formula & symmetry & case & expt. & theory & result \\
\hline
nickel manganese oxide (NiMn$_2$O$_4$) & Imma, #74 & - & NiMn2O4 (Fd-3m): volume 10.77 Å³/atom (diffraction) & r²SCAN+U & average volume per atom 10.9 A^3/atom \\
RbBePO$_4$ & Pna2$_1$, #33 & - & - & an optimally tuned hybrid (PBE-based) & tuned short-range Fock exchange fraction α 36.7 %; spread of the Wannier function used for tuning 1.59 Å² \\
Kurrol's salt (NaPO3) & P21/c & - & - & DD-r²SCANH & DD-r2SCANH minimum direct gap minus fundamental gap 0.00 eV \\
Hf2GeSi & P-4m2 & no spin & - & r2SCAN meta-GGA & formation energy 0.36 eV/atom \\
tantalum nickel silicide (Ta$_2$NiSi$_2$) & C2/m, #12 & - & - & r2SCAN meta-GGA & calculated density 11.33 g/cm3; energy above the lowest-energy combination of other phases -4 meV/atom; cohesive energy (E$_{coh}$) 6.65 eV/atom; DOS at the Fermi level 0.14 per eV per atom \\
Nd$_4$Ni$_5$Ga$_3$ intermetallic & Pm, #6 & - & - & DFT (PBE) & formation energy -0.47 eV/atom \\
potassium fluoride (K$_{35}$F$_{39}$) & P2/m, #10 & - & - & r²SCAN+rVV10 & compression modulus 21 GPa \\
CsLuSiS$_4$ & P2$_1$2$_1$2$_1$, #19 & - & - & HSEsol & formation energy -1.59 eV/atom \\
δ-AlO(OH) & Pmn2$_1$, #31 & - & AlO(OH) (boehmite, Cmcm): formation enthalpy -1000 kJ/mol (298 K) & PBE0 & formation energy -2.37 eV/atom \\
Y$_2$MgFe$_3$ intermetallic & R-3m, #166 & - & - & r2SCAN meta-GGA & net spin moment 0.00 μ_B/atom \\
Mn$_4$NCl$_5$ & P31m, #157 & - & - & r²SCAN+U & calculated density 2.95 g/cm3; energy above the lowest-energy combination of other phases 66 meV/atom \\
TeO2 & Fdd2 & - & TeO2 (P41212): formation enthalpy -322.7 kJ/mol & r2SCAN meta-GGA & formation energy -1.04 eV/atom \\
Ba(OH)$_2$·H$_2$O & Cm, #8 & - & Ba(OH)2(H2O) (phase not stated): density 3.743 g/cm³ (powder, relative density) & r²SCAN+rVV10 & calculated density 3.87 g/cm3; energy above the lowest-energy combination of other phases 44 meV/atom; cohesive energy (E$_{coh}$) 4.13 eV/atom \\
NbSeS & R3m & - & - & optB86b-vdW & formation energy -1.00 eV/atom \\
calcium manganese oxide (Ca$_2$MnO$_3$) & P-3m1, #164 & - & - & r²SCAN+U & largest atomic magnetic moment 4.33 Bohr magnetons; saturation magnetisation μ_0M_s 0.00 T; energy by which FM order is favored over the best competing order -6 meV per magnetic atom \\
lithium sulfide (LiS) & I4/mcm, #140 & - & - & HSE06 hybrid DFT & formation energy -0.96 eV/atom \\